* FeAl [P4/mmm]: r²SCAN μ$_{0M}$ 0.00 T, magnitude of the spin polarisation of the Fermi-level density of states 0.00 %, energetic preference for ferromagnetism over the lowest-lying alternative ordering -180 meV per magnetic atom
* CaV3O5 [Cmcm]: HSE μ$_{0M}$ 0.00 T
* Fe2MnAl [I4/mmm]: r²SCAN μ$_{0M}$ 0.00 T, magnitude of the spin polarisation of the Fermi-level density of states 0.00 %; vs experimental value: Fe2MnAl (L21): saturation moment per atom 0.395 μB (spontaneous magnetisation at 4.2 or 5 K)
* Mg$_3$Ni$_3$MnO$_8$ [No. 166]: r2SCAN+U μ$_{0M}$ 0.00 T, energetic preference for ferromagnetism over the lowest-lying alternative ordering -12 meV per magnetic atom
* Gd$_2$Mo$_2$O$_7$ [No. 88]: r2SCAN+U μ$_{0M}$ 1.50 T, energetic preference for ferromagnetism over the lowest-lying alternative ordering 1 meV per magnetic atom; vs experimental value: Gd2Mo2O7 (cubic pyrochlore, Fd-3m): saturation moment per atom 1.436 μB (powder, 2.5 K, magnetisation)